crystal & space group & case & functional & result & lab value \\
\hline
NbTaGe₂Si₂ & Cm, No. 8 & - & PET-OMAD-S (machine-learned potential) & Voigt–Reuss–Hill shear modulus 99.07 GPa; polycrystalline Young's modulus (Hill) 244.7 GPa & - \\
GeHf₂C₂Sn & P3m1, No. 156 & - & PET-MAD-S 1.6 (machine-learned potential) & Voigt–Reuss–Hill shear modulus 36.14 GPa; polycrystalline Young's modulus (Hill) 98.00 GPa; elastic tensor component C11 155.3 GPa; elastic tensor component C12 78.91 GPa; elastic tensor component C13 93.63 GPa; elastic tensor component C33 185.7 GPa & - \\
SnSi4Ge5 & R3m & - & PET-OMat-S (machine-learned potential) & Voigt–Reuss–Hill shear modulus 43.56 GPa; polycrystalline Young's modulus (Hill) 106.5 GPa; elastic tensor component C11 126.4 GPa; elastic tensor component C12 33.18 GPa; elastic tensor component C13 28.88 GPa; elastic tensor component C33 141.7 GPa & - \\
AlScO₃ & R3c, No. 161 & - & rigid-ion Morse (force field) & Voigt–Reuss–Hill shear modulus 106.2 GPa; polycrystalline Young's modulus (Hill) 272.9 GPa; elastic tensor component C11 408.3 GPa; elastic tensor component C12 170.7 GPa; elastic tensor component C13 119.5 GPa; elastic tensor component C33 302.5 GPa & AlScO3 (perovskite, Pnma): shear modulus 140 GPa (isotropic aggregate value) \\
monoclinic InSe & C2/m, No. 12 & - & PBE+D3(BJ) & Voigt–Reuss–Hill shear modulus 18.75 GPa; polycrystalline Young's modulus (Hill) 47.37 GPa; ν (Hill average) 0.263 & - \\
MnTe & Cmc2₁, No. 36 & - & r2SCAN & Voigt–Reuss–Hill shear modulus 11.88 GPa; polycrystalline Young's modulus (Hill) 32.47 GPa; maximum local spin moment 4.370 μ_B; ν (Hill average) 0.366; isotropic aggregate V_P 3.422 km/s; transverse acoustic velocity v_T in polycrystalline form 1.572 km/s & MnTe (F-43m): Young's modulus 34 GPa (film, nanoindentation on the); MnTe (NiAs type, P63/mmc): ordered moment 5 μB (for Mn); MnTe (hexagonal, P63/mmc): longitudinal speed of sound 3.32 km/s (306 K, in 40 kOe magnetic field), transverse speed of sound 1.83 km/s (81 K, in 40 kOe magnetic field) \\
LaYOsMg & F-43m & - & PET-MAD-S 1.6 (machine-learned potential) & Voigt–Reuss–Hill shear modulus 20.25 GPa; polycrystalline Young's modulus (Hill) 54.73 GPa; elastic tensor component C11 96.65 GPa; elastic tensor component C12 43.63 GPa; elastic tensor component C44 16.90 GPa; ν (Hill average) 0.351 & - \\
Ge2ZrHfO6 & P4/mmm & - & SevenNet-l3i5 (machine-learned potential) & Voigt–Reuss–Hill shear modulus 59.41 GPa; polycrystalline Young's modulus (Hill) 158.7 GPa; elastic tensor component C11 237.6 GPa; elastic tensor component C12 164.3 GPa; elastic tensor component C13 81.79 GPa; elastic tensor component C33 316.0 GPa & - \\
GaScN₂ & P4/mmm, No. 123 & in the unit cell of ScAlN₂ & PET-OMAD-S (machine-learned potential) & Voigt–Reuss–Hill shear modulus 166.0 GPa; polycrystalline Young's modulus (Hill) 401.7 GPa; elastic tensor component C11 492.9 GPa; elastic tensor component C12 87.18 GPa; elastic tensor component C13 125.7 GPa; elastic tensor component C33 417.2 GPa & - \\
NbTaC₂ & P6̄, No. 174 & - & PET-MAD-S 1.6 (machine-learned potential) & Voigt–Reuss–Hill shear modulus 143.2 GPa; polycrystalline Young's modulus (Hill) 363.9 GPa; elastic tensor component C11 419.9 GPa; elastic tensor component C12 203.0 GPa; elastic tensor component C13 131.8 GPa; elastic tensor component C33 615.6 GPa & - \\
Zn₅CdMg₂Se₈ & R3m, No. 160 & - & PET-OMat-S (machine-learned potential) & Voigt–Reuss–Hill shear modulus 21.66 GPa; polycrystalline Young's modulus (Hill) 56.87 GPa; elastic tensor component C11 81.38 GPa; elastic tensor component C12 37.41 GPa; elastic tensor component C13 30.84 GPa; elastic tensor component C33 94.14 GPa & - \\
AlSb & - & - & PET-MAD-S 1.6 (machine-learned potential) & Voigt–Reuss–Hill shear modulus 26.29 GPa; polycrystalline Young's modulus (Hill) 67.27 GPa; elastic tensor component C11 73.93 GPa; elastic tensor component C12 39.32 GPa; elastic tensor component C44 34.79 GPa; ν (Hill average) 0.280 & shear modulus 33 GPa (polycrystal, 298 K), Young's modulus 83 GPa (polycrystal, 298 K), C11 87.7 GPa (single crystal, 300 K), C12 43.41 GPa (single crystal, 298 K), C44 41.6 GPa (cubic ZnS structure), Poisson's ratio 0.26 (polycrystal, 298 K) \\
hcp Al & - & - & PET-OMat-S (machine-learned potential) & Voigt–Reuss–Hill shear modulus 13.66 GPa; polycrystalline Young's modulus (Hill) 38.67 GPa; elastic tensor component C11 121.7 GPa; elastic tensor component C12 69.34 GPa; elastic tensor component C13 53.03 GPa; elastic tensor component C33 97.93 GPa & Al (Fm-3m): shear modulus 25 GPa, Young's modulus 70 GPa (bulk) \\
RuCoSn8 & I-4c2 & - & SevenNet-0 (machine-learned potential) & Voigt–Reuss–Hill shear modulus 13.28 GPa; polycrystalline Young's modulus (Hill) 37.32 GPa; elastic tensor component C11 90.07 GPa; elastic tensor component C12 63.50 GPa; elastic tensor component C13 50.22 GPa; elastic tensor component C33 83.18 GPa & - \\
SiGe & Pmma, No. 51 & - & LDA & Voigt–Reuss–Hill shear modulus 56.21 GPa; polycrystalline Young's modulus (Hill) 137.1 GPa; ν (Hill average) 0.219; H_V (empirical estimate) 8.488 GPa; isotropic aggregate V_P 6.296 km/s & - \\
Al₂CS & R3m, No. 160 & - & PET-MAD-S 1.6 (machine-learned potential) & Voigt–Reuss–Hill shear modulus 67.79 GPa; polycrystalline Young's modulus (Hill) 165.3 GPa; elastic tensor component C11 228.2 GPa; elastic tensor component C12 55.93 GPa; elastic tensor component C13 32.76 GPa; elastic tensor component C33 190.4 GPa & - \\
BiCuSbCl & P3m1, No. 156 & - & PET-MAD-S 1.6+D3(BJ) (machine-learned potential) & Voigt–Reuss–Hill shear modulus 15.37 GPa; polycrystalline Young's modulus (Hill) 40.12 GPa; elastic tensor component C11 59.78 GPa; elastic tensor component C12 23.86 GPa; elastic tensor component C13 21.04 GPa; elastic tensor component C33 57.37 GPa & - \\
Sn₂Ag & Fm3̄m, No. 225 & - & MACE-MPA-0 (machine-learned potential) & Voigt–Reuss–Hill shear modulus 9.53 GPa; polycrystalline Young's modulus (Hill) 26.92 GPa; elastic tensor component C11 71.58 GPa; elastic tensor component C12 41.05 GPa; elastic tensor component C44 6.88 GPa; ν (Hill average) 0.412 & - \\
InP & - & - & PBEsol & Voigt–Reuss–Hill shear modulus 32.28 GPa; polycrystalline Young's modulus (Hill) 83.44 GPa; elastic tensor component C11 94.83 GPa; elastic tensor component C12 53.16 GPa; elastic tensor component C44 43.29 GPa & shear modulus 33 GPa, Young's modulus 86 GPa, C11 101.1 GPa (zincblende, 300 K), C12 58 GPa (cubic, single crystal, 298 K), C44 46 GPa \\
Al₄PBi₂Sb & Pmm2, No. 25 & - & PET-OMat-S (machine-learned potential) & Voigt–Reuss–Hill shear modulus 27.23 GPa; polycrystalline Young's modulus (Hill) 68.82 GPa & - \\
omeiite (OsAs₂) & - & - & PBEsol & Voigt–Reuss–Hill shear modulus 127.8 GPa; polycrystalline Young's modulus (Hill) 311.9 GPa & - \\
InBa₂SbO₆ & P4/mmm, No. 123 & - & PBEsol & Voigt–Reuss–Hill shear modulus 79.91 GPa; polycrystalline Young's modulus (Hill) 200.4 GPa; elastic tensor component C11 273.6 GPa; elastic tensor component C12 82.20 GPa; elastic tensor component C13 71.87 GPa; elastic tensor component C33 227.9 GPa & - \\
In2GaN3 & P3m1 & - & PBEsol & Voigt–Reuss–Hill shear modulus 61.25 GPa; polycrystalline Young's modulus (Hill) 161.3 GPa; elastic tensor component C11 240.9 GPa; elastic tensor component C12 100.1 GPa; elastic tensor component C13 87.08 GPa; elastic tensor component C33 291.2 GPa & - \\
Ga₂AgLiS₄ & I4̄2m, No. 121 & - & PET-OMat-S+D3(BJ) (machine-learned potential) & Voigt–Reuss–Hill shear modulus 22.55 GPa; polycrystalline Young's modulus (Hill) 60.11 GPa; elastic tensor component C11 77.71 GPa; elastic tensor component C12 57.30 GPa; elastic tensor component C13 46.06 GPa; elastic tensor component C33 85.20 GPa & - \\